Calculated properties

Rb2Ba3I8 (C2/m) / r2SCAN+rVV10 / theoretical least direct gap with spin-orbit coupling: 4.22 eV
Co₃NiB₄ (Pm) / r2SCAN meta-GGA / interband ε2 (0.5 eV): 10 / interband ε2 (0.75 eV): 21 / interband ε2 (1 eV): 36 / interband ε2 (1.25 eV): 42 / interband ε2 (1.5 eV): 35 / interband ε2 (2 eV): 26
Ti₃MoN₄ (Pm-3m) / r2SCAN meta-GGA / permittivity at 633 nm (ε1): -14 / permittivity at 633 nm (ε2): 6.1
In₂Ta₃S₆ (R32) / r2SCAN meta-GGA / elastic constant (C11): 153 GPa / elastic constant (C12): 38.0 GPa / elastic constant (C13): 6.4 GPa / elastic constant (C33): 21.4 GPa / elastic constant (C44): 11.8 GPa / elastic constant (C14): 0.5 GPa
Hf₄O (Fdd2) / r2SCAN meta-GGA / elastic constant (C44): 81.3 GPa / elastic constant (C55): 90.3 GPa / elastic constant (C66): 91.3 GPa
YNi₂Al₃ (P6/mmm) / r2SCAN meta-GGA / formation energy: -0.7 eV/atom
Ni5Sn7 (I4mm) / r2SCAN meta-GGA / electrons per atom (filled shells, Ni 3d): 9.0 / band centre from the Fermi level (filled shells, Ni 3d): -2.29 eV / electrons per atom (filled shells, Sn 5s): 1.5 / band centre from the Fermi level (filled shells, Sn 5s): -7.87 eV / electrons per atom (filled shells, Sn 5p): 2.7 / band centre from the Fermi level (filled shells, Sn 5p): -4.12 eV
CuPtAsSe₂ (Cmc2₁) / r2SCAN meta-GGA / plasma frequency: 1.29 eV / rms Fermi velocity: 3.72 ×10⁵ m/s / resistivity times mean free path: 117 ×10⁻¹⁶ Ω m² / lowest plasma frequency: 1.02 eV / highest plasma frequency: 1.53 eV / resistivity times mean free path along best axis: 89.1 ×10⁻¹⁶ Ω m²
FeBeSi (I4mm) / r2SCAN shifted to the HSE06 gap / refractive index at 589 nm (across c): 4.57 / refractive index at 589 nm (along c): 4.68
SrMnBi2 (I4/mmm) / HSE06 hybrid DFT / theoretical band gap: 0.0 eV
C₁₈H₁₃Cl₂N₃OS (P-1) / r2SCAN+rVV10 / volume: 10 Å³/atom
HfGa₂Al (I-4m2) / r2SCAN meta-GGA / colour CIELAB (L*): 77 / colour CIELAB (a*): -2 / colour CIELAB (b*): -7 / colour CIELAB (C*): 8
C₁₁H₁₆Cl₂N₂OPdS (P-1) / r2SCAN+rVV10 / quadrupole coupling size (S): 26.7 MHz / highest NQR line (S): 14.6 MHz
CaRhPtSi₂ (I-4m2) / r2SCAN meta-GGA / electrons per atom (filled shells, Rh 4d): 8.5 / band centre from the Fermi level (filled shells, Rh 4d): -3.37 eV / electrons per atom (filled shells, Pt 5d): 9.0 / band centre from the Fermi level (filled shells, Pt 5d): -4.72 eV / electrons per atom (filled shells, Si 3p): 3.1 / band centre from the Fermi level (filled shells, Si 3p): -4.15 eV
Ba3Pd2P2 (Immm) / r2SCAN+rVV10 / mean Bader basin volume (Ba): 27.9 Å³ / mean Bader basin volume (Pd): 24.2 Å³ / mean Bader basin volume (P): 29.6 Å³
Ba3PtAs4 (Immm) / r2SCAN+rVV10 / bulk over shear modulus: 2.30 / longitudinal sound speed: 3.62 km/s / transverse sound speed: 1.90 km/s / mean sound speed: 2.12 km/s / Debye temperature: 204 K / minimum lattice thermal conductivity: 0.43 W/(m K)
EuNi₂Sb₂ (I4/mmm) / r2SCAN meta-GGA / states at the Fermi level per eV per atom of its element (Eu 5d): 0.41 / states at the Fermi level per eV per atom of its element (Eu 4f): 0.68 / states at the Fermi level per eV per atom of its element (Ni 3d): 0.49 / states at the Fermi level per eV per atom of its element (Sb 5s): 0.036 / states at the Fermi level per eV per atom of its element (Sb 5p): 0.25
L12 Cu3Au (Pm-3m) / r2SCAN meta-GGA / shear modulus: 51.5 GPa / Young's modulus: 140 GPa / Poisson ratio: 0.36 / density: 12.4 g/cm³ / hydrostatic bulk modulus: 161 GPa / universal anisotropy index: 1.0; vs measured: bulk modulus 152 GPa; Cu3Au (fcc, Fm-3m): Young's modulus 114.74 GPa (polycrystal)
CaRuRhSi₂ (I-4m2) / r2SCAN meta-GGA / plasma frequency: 4.05 eV / rms Fermi velocity: 4.72 ×10⁵ m/s / resistivity times mean free path: 15.0 ×10⁻¹⁶ Ω m² / lowest plasma frequency: 3.70 eV / highest plasma frequency: 4.67 eV / resistivity times mean free path along best axis: 11.1 ×10⁻¹⁶ Ω m²
SrNi₂P₂ (P4/nmm) / r2SCAN meta-GGA / absorption of a small sphere in water (400 to 700 nm): 26 μm²/μm³ / absorption of a small sphere in water (700 to 1350 nm): 7.9 μm²/μm³
Sr2AgO3 (Immm) / r2SCAN meta-GGA / daylight through a 10 nm film: 90 % / width of hyperbolic range: 1.84 eV / mean interband ε2 from 800 to 2500 nm: 0.00
NpOCl (R-3m) / HSE06 hybrid DFT / theoretical band gap: 2.3 eV
CsRb₂CdF₅ (Immm) / r2SCAN meta-GGA / electron mass (along c): 0.49 m_e / electron mass (along a): 0.50 m_e / electron mass (along b): 0.53 m_e
Hf₃MnFe₂ (P4/mmm) / r2SCAN meta-GGA / mean Bader basin volume (Hf): 14.7 Å³ / mean Bader basin volume (Mn): 17.8 Å³ / mean Bader basin volume (Fe): 17.2 Å³